Simulation summary

Q: What does HSE06 give for Ni3Pd [C2/m, No. 12] (spins ferromagnetic)?
A: The density of states within about 0.2 eV of the Fermi level is 0.263 states/eV per atom, the spin polarisation near the Fermi level is -11.67 % and the largest spin moment on one atom is 1.099 μB.

Task: estimate the PBEsol+DMFT result for Mn6PdFe2 [C2/m, No. 12] (+0.8% biaxial strain in the (001) plane) (remark: not the ground state).
Answer: largest lasting moment of a d shell in the paramagnet 1.845 μB, largest instantaneous moment of a d shell 2.681 μB and mass enhancement of the quasiparticles 2.684

Task: estimate the GAM result for ordered Mg0.25Cd0.5Zn0.25Te [R3m, No. 160] (R3m order with 20% unlike pairs) (remark: doubtful: it includes the strain energy of another functional's geometry).
Answer: formation energy -0.4 eV/atom

Task: estimate the PBEsol result for Sn7SiC4 [P3m1].
Answer: density of states within about 0.4 eV of the Fermi level 0.309 states/eV per atom

Task: estimate the SCAN+rVV10 result for K4NiO4 [C2/m] (on the lattice of Rb4NiO4).
Answer: magnetic moment 0.2 μB/atom

Task: estimate the r2SCAN+rVV10 result for Ir3Si2 [P-3m1, No. 164] (+2% biaxial strain in the (0001) plane, other dimensions held).
Answer: density of states within about 0.2 eV of the Fermi level 0.204 states/eV per atom

Q: What does PBEsol give for Al2B4As3PSb2 [Cm] (-3% uniaxial strain along [010])?
A: The energy relative to the unstrained cell is 9.383 meV/atom and the uniaxial stress, positive in tension is -5.760 GPa.

Task: estimate the PBEsol result for ordered Sn0.2Ge0.8Te [Cm, No. 8].
Answer: lattice constant a 7.440 Å, lattice constant b 4.213 Å, lattice constant c 17.45 Å, density 6.410 g/cm³, mean distance to the nearest neighbour 2.860 Å and β of the conventional cell 97.40 °

Task: estimate the r2SCAN result for Sc3As2Se [P-3m1, No. 164] (on the lattice of Sc3As2S).
Answer: elastic constant C33 170.9 GPa, elastic constant C44 85.66 GPa, Poisson's ratio (Hill average) 0.239, longitudinal speed of sound in a polycrystal 6.196 km/s, transverse speed of sound in a polycrystal 3.630 km/s and elastic Debye temperature 443.8 K

Task: estimate the rSCAN result for ReWS2Te2 [P-3m1, No. 164].
Answer: density of states within about 0.4 eV of the Fermi level 0.373 states/eV per atom

Q: What does PET-OMAD-S (machine-learned potential) give for ordered InAs0.4Sb0.6 [Imm2, No. 44]?
A: The formation energy is -0.1 eV/atom.

Task: estimate the TM result for CrAs2Se6 [R3, No. 146].
Answer: theoretical band gap 0.0 eV

Q: What does r2SCAN0 give for α-CF4 (at 8 GPa)?
A: The theoretical band gap is 14.4 eV.

Task: estimate the MACE-MPA-0 (machine-learned potential) result for CoIr2W [Ama2, No. 40] (remark: without LO-TO splitting).
Answer: highest zone-center phonon 211 cm-1

Q: What does AM05 give for Ga4AuAgLa4 [Cm, No. 8]?
A: The density of states within about 0.2 eV of the Fermi level is 0.813 states/eV per atom.

Q: What does PBEsol give for Y3ScO6 [R-3] (+3% uniaxial strain along [0001])?
A: The volume is 14 Å³/atom.

Task: estimate the PBEsol result for Ni4Ir [I4/mmm, No. 139] (remark: doubtful).
Answer: magnetocrystalline anisotropy (positive for an easy axis) 0.083 meV/atom and magnetocrystalline anisotropy per volume (positive for an easy axis) 1.183 MJ/m³

In experiments on PtCoF6 (R-3), the volume is 12.46 Å³/atom (diffraction).
Task: estimate the MACE-MPA-0 (machine-learned potential) result for PtCoF6 [P-31c, No. 163].
Answer: volume 13 Å³/atom

Experiment gives Fe3N (P6322) an ordered moment of 2.2 μB (powder, for Fe, 4.2 K, time-of-flight neutron diffraction).
Q: What does r2SCAN give for epsilon-Fe3N (spins up-down-up-down)?
A: The largest spin moment on one atom is 2.541 μB.

Task: estimate the PBEsol result for BiSc3N [Pm-3m, No. 221] (on the lattice of Sc3InN).
Answer: bulk modulus 119 GPa

Q: What does LDA give for CuSrSeF [P4/nmm, No. 129] (-1.5% biaxial strain in the (001) plane)?
A: The hole mass (harmonic mean over directions) is 0.565 m_e.

Task: estimate the r2SCAN+D3(BJ) result for SnSSe [Pm].
Answer: volume 25 Å³/atom

Measurements on CrBaO4 (Pnma) at ambient pressure find a volume of 15.38 Å³/atom (diffraction).
Task: estimate the CHGNet 0.3.0 (machine-learned potential) result for CrBaO4 [I41/a, No. 88] (at 10 GPa).
Answer: volume 14 Å³/atom

Task: estimate the MEAM (force field) result for AlPt2 [Pnma, No. 62] (+1% biaxial strain in the (100) plane).
Answer: energy relative to the unstrained cell 3.093 meV/atom and mean in-plane stress, positive in tension 3.448 GPa